r2SCAN+U gives rhombohedral CaCrF6 (R-3, rhombohedral) a volume of 14.3 Å³/atom. In the lab, CaCrF6 (R-3) shows a volume of 14.54 Å³/atom (diffraction).

r²SCAN gives tetragonal Sr4CuZnW2O12 (P4/m, tetragonal) a volume of 12.4 Å³/atom.

PBE gives TmVO4 (I41/a) a volume of 11.7 Å³/atom. Experiment gives TmVO4 (I41/amd) a volume of 12.66 Å³/atom (diffraction).

r2SCAN+rVV10 predicts that hexagonal RhSeCl (P63mc, hexagonal) has a volume of 20.6 Å³/atom.

r2SCAN+rVV10 predicts that monoclinic Na2TcO3 (C2/m, monoclinic) has a volume of 11.2 Å³/atom.

PBE gives trigonal NpOsPd (P3m1, trigonal) a volume of 18.3 Å³/atom.

r2SCAN+rVV10 predicts that KCl2 (I4/mmm) has a volume of 30.5 Å³/atom.

r2SCAN+rVV10 predicts that Rb3AlC8Cl6 (P1) has a volume of 21.7 Å³/atom.

r²SCAN predicts that triclinic Sr2CoRuO6 (P1, triclinic) has a volume of 12.3 Å³/atom.

r2SCAN+rVV10 predicts that Cs2AgSb (Cmcm) has a volume of 40.8 Å³/atom.

r²SCAN predicts that BaO (Cmcm) has a volume of 22.0 Å³/atom.

r²SCAN predicts that tetragonal KCu4S3 (P4/mmm, tetragonal) has a volume of 17.3 Å³/atom.